DFT results

crystal, symmetry, system, method, remark, result, observed
Hf4Se, I-42d, (101) facet, DFT (r2SCAN), -, surface formation energy 1.4 J m⁻², -
laurionite-type PbOHI, -, -, DFT (r2SCAN), -, DOS effective mass of electrons mde 1.31 mₑ; hole density-of-states effective mass 2.72 mₑ; minimum CB to CB+1 separation ΔE_min around the CBM 0.00 eV; lightest principal electron mass 0.38 mₑ; maximum directional electron effective mass 2.82 mₑ; energy separation between the CBM and the opposite-spin conduction band edge 0.00 eV, -
PbSr2O4, Cmce, -, hybrid DFT (HSE06), -, heat of formation -2.0 eV atom⁻¹, "PbSr2O4 (Pbam): formation enthalpy = -1565 kJ/mol, or -2.317 eV/atom (powder, 298.15 K, isoperibol solution calorimetry in 6M HCl)"
Bi2CuSe4O12, P21/c, -, DFT (r2SCAN), -, heat of formation -1.0 eV atom⁻¹, -
kyanite (Al2SiO5), -, (001) facet, r2SCAN+rVV10, -, surface formation energy 1.4 J m⁻², -
Ca5SrO6, C2/m, (131) facet, DFT (r2SCAN), -, surface formation energy 0.7 J m⁻², -
MgCd4Se5, I-4, -, r2SCAN+rVV10, -, heat of formation -0.9 eV atom⁻¹, -
CuHgS2, I-42d, -, DFT (r2SCAN), -, shear modulus 17 GPa; E-modulus 48 GPa, -
Mg5Rh2, P63/mmc, (11-20) surface, DFT-PBEsol, -, WF 3.8 eV, -
BeCd3S4, P-43m, carriers: holes, "PBEsol, with the gap widened to HSE06's", -, high-frequency dielectric constant with the band gap corrected to the HSE06 value 5.2; static dielectric constant ε0 with a scissor correction to the HSE06 gap 8.9, -
NaMnVO4, Pnma, -, "r2SCAN+U, with HSE06's ε∞", -, highest phonon frequency at Γ with the non-analytical term correction 929 1/cm; Δn(0) 0.743, -
CaTeO3, P21, -, DFT (r2SCAN), -, heat of formation -2.1 eV atom⁻¹, CaTeO3 (phase not stated): formation enthalpy = -1123 kJ/mol
Zn2La2O5, Pnma, "gap: HSE06, wavelength: 589, thickness: 500", "r2SCAN with independent particles and HSE06's gap, where absorption reaches 1 per μm", 1.59 eV above the gap, photon energy at which the absorption coefficient reaches 1 μm⁻¹ 4.99 eV, -
Hf8GeSi7, P-1, -, DFT (r2SCAN), -, heat of formation -0.8 eV atom⁻¹, -
alpha-Bi2O5Se, Aem2, -, r2SCAN+rVV10, -, volume per atom 16 Å³/atom, "volume = 15.91 Å³/atom (293 K, diffraction)"
Ga5AgSe8, P-42m, -, DFT (r2SCAN), -, theoretical density 5.15 g cm⁻³; energy above the lowest-energy combination of other phases 6 meV atom⁻¹; atomization energy per atom 3.31 eV atom⁻¹, -